Calculated properties

compound, symmetry, functional, remark, result, lab value
thallium oxyfluoride, "Pnma, No. 62", r2SCAN, -, calculated minimum direct band gap 1.11 eV; calculated electronic band gap Eg with SOC included 0.84 eV, -
ZnCoSnO4, "Imma, No. 74", HSE06, -, calculated minimum direct band gap 2.31 eV; calculated electronic band gap Eg with SOC included 2.31 eV, -
BaSi6N8, "Imm2, No. 44", HSE06, -, calculated minimum direct band gap 4.94 eV; calculated electronic band gap Eg with SOC included 4.52 eV, -
DyCl3, Cmcm, HSE06, 4f levels left out, calculated minimum direct band gap 4.96 eV, -
SrZr(PO4)2, "P-3m1, No. 164", HSE06, -, calculated minimum direct band gap 5.53 eV; calculated electronic band gap Eg with SOC included 5.42 eV, -
C2H2Cu3I2N3, P2/c, HSE06, -, calculated minimum direct band gap 3.65 eV; calculated electronic band gap Eg with SOC included 3.50 eV; calculated smallest direct gap including spin–orbit coupling (SOC) 3.57 eV, -
C12H13ClN2O3, "P21, No. 4", r²SCAN+rVV10, -, calculated minimum direct band gap 3.49 eV, -
K3Ni2F7, "I4/mmm, No. 139", GW (G0W0 from r²SCAN), -, calculated minimum direct band gap 7.27 eV; calculated electronic band gap Eg with SOC included 7.11 eV; spectral weight of the quasiparticle peak at the VBM 0.71; Z(CBM) 0.87, -
Ca2NpMoO6, P21/c, HSE06, -, calculated minimum direct band gap 1.63 eV, -
TlCeTeS, "R3m, No. 160", HSE06, -, calculated minimum direct band gap 2.74 eV, -
RaAmO3, "R-3c, No. 167", HSE06, -, calculated minimum direct band gap 2.74 eV, -
PbInGaF6, "P312, No. 149", r2SCAN, -, calculated minimum direct band gap 3.72 eV; calculated electronic band gap Eg with SOC included 3.21 eV, -
Tb3SbO7, Cmcm, r2SCAN, 4f levels left out, calculated minimum direct band gap 3.98 eV; calculated electronic band gap Eg with SOC included 3.67 eV; calculated smallest direct gap including spin–orbit coupling (SOC) 3.98 eV, -
Na2PtO2, "Immm, No. 71", GW (G0W0 from r²SCAN), -, calculated minimum direct band gap 3.90 eV; spectral weight of the quasiparticle peak at the VBM 0.75; Z(CBM) 0.81; calculated electronic band gap Eg with SOC included 3.60 eV; calculated smallest direct gap including spin–orbit coupling (SOC) 3.79 eV, -
Ca2HgSn, Fm-3m, HSE06, -, calculated minimum direct band gap 0.25 eV; calculated electronic band gap Eg with SOC included 0.05 eV; calculated smallest direct gap including spin–orbit coupling (SOC) 0.11 eV, -
antimony pentoxide, "Cmcm, No. 63", HSE06, -, calculated minimum direct band gap 2.13 eV; calculated electronic band gap Eg with SOC included 2.07 eV; calculated smallest direct gap including spin–orbit coupling (SOC) 2.14 eV, Sb2O5 (phase not stated): band gap = 3.0 eV (anodic passive film on the metal)
Rb3GdSb2O6, P-3m1, HSE06, -, calculated minimum direct band gap 4.11 eV; calculated electronic band gap Eg with SOC included 3.77 eV, -
SrP3, C2/m, HSE06, -, calculated minimum direct band gap 0.96 eV; calculated electronic band gap Eg with SOC included 0.96 eV, -
C13H14ClN3O3, "P-1, No. 2", HSE06, -, calculated minimum direct band gap 4.38 eV; calculated electronic band gap Eg with SOC included 4.38 eV, -
BaSrB2O5, P21/c, HSE06, -, calculated minimum direct band gap 6.04 eV; calculated electronic band gap Eg with SOC included 6.04 eV, -
strontium manganite, "C2/m, No. 12", r²SCAN+U, -, calculated minimum direct band gap 2.81 eV, "SrMnO3 (4H hexagonal perovskite, P63/mmc): band gap = 2.5 eV (film, UV-Vis transmission)"
SnSi2Te6, C2/c, HSE06, -, calculated minimum direct band gap 0.89 eV; calculated electronic band gap Eg with SOC included 0.59 eV; calculated smallest direct gap including spin–orbit coupling (SOC) 0.86 eV, -
Ni(SeO3)2, "P21/c, No. 14", r²SCAN+U, -, calculated minimum direct band gap 1.55 eV, -
ThH2Cl2, "R-3m, No. 166", r²SCAN+rVV10, -, calculated minimum direct band gap 3.68 eV; calculated electronic band gap Eg with SOC included 3.18 eV, -
La(SeO3)F, "P-1, No. 2", HSE06, -, calculated minimum direct band gap 5.87 eV; calculated electronic band gap Eg with SOC included 5.86 eV, -
Tl2TcBr5Cl, "I4mm, No. 107", HSE06, -, calculated minimum direct band gap 2.45 eV, -
Na3NpO4(OH)2·2H2O, "P21/c, No. 14", HSE06, -, calculated minimum direct band gap 3.60 eV; calculated electronic band gap Eg with SOC included 3.23 eV; calculated smallest direct gap including spin–orbit coupling (SOC) 3.23 eV, -
lead hexafluorozirconate, "Cmme, No. 67", HSE06, -, calculated minimum direct band gap 6.57 eV; calculated electronic band gap Eg with SOC included 6.00 eV; calculated smallest direct gap including spin–orbit coupling (SOC) 6.12 eV, -
tribarium tungstate, "Fm-3m, No. 225", GW (G0W0 from r²SCAN), -, calculated minimum direct band gap 4.53 eV; spectral weight of the quasiparticle peak at the VBM 0.75; Z(CBM) 0.81; calculated electronic band gap Eg with SOC included 4.47 eV; calculated smallest direct gap including spin–orbit coupling (SOC) 4.48 eV, -
LaCeGeCl2, "P3m1, No. 156", HSE06, -, calculated minimum direct band gap 0.79 eV, -
Pu7O12, "R-3, No. 148", HSE06, -, calculated minimum direct band gap 0.52 eV, -
Cs2HfCl2F4, "C2/m, No. 12", r²SCAN+rVV10, -, calculated minimum direct band gap 6.32 eV; calculated electronic band gap Eg with SOC included 6.18 eV, -